formula	symmetry	system	experiment	method	result
TiSiO4	Imm2	at 7.5 GPa	-	DFT-PBE	mean electron effective mass 3.09 m_e
CaCl2	P42/mnm	at 6 GPa	-	DFT (r2SCAN)	hole mass (harmonic mean over directions) 1.821 m_e
rhombohedral perovskite LaGaO₃	-	-	LaGaO3 (Pnma): band gap = 4.4 eV	PBE+D3	theoretical smallest direct gap 3.437 eV
tetragonal ordered W₀.₅Mo₀.₅Se₃	#123	-	-	PET-OMAD-S (machine-learned potential)	bulk modulus 81 GPa
Sn2Te3S	Cm	-	-	LAK	density of states within about 0.4 eV of the Fermi level 0.266 states/eV per atom
ordered W₀.₅Mo₀.₅STe	-	isolated sheet	-	HSE06@PBE	electron affinity 3.50 eV
orthorhombic Sn₃HfF₁₀	#47	under 12 GPa pressure	-	DFT (LDA)	theoretical smallest direct gap 2.209 eV
MoB2	P63/mmc	+4.5% biaxial strain in the (11-20) plane, other dimensions held	-	DFT-PBEsol	density of states within about 0.2 eV of the Fermi level 0.223 states/eV per atom; energy relative to the unstrained cell 84.28 meV/atom; mean in-plane stress, positive in tension 29.55 GPa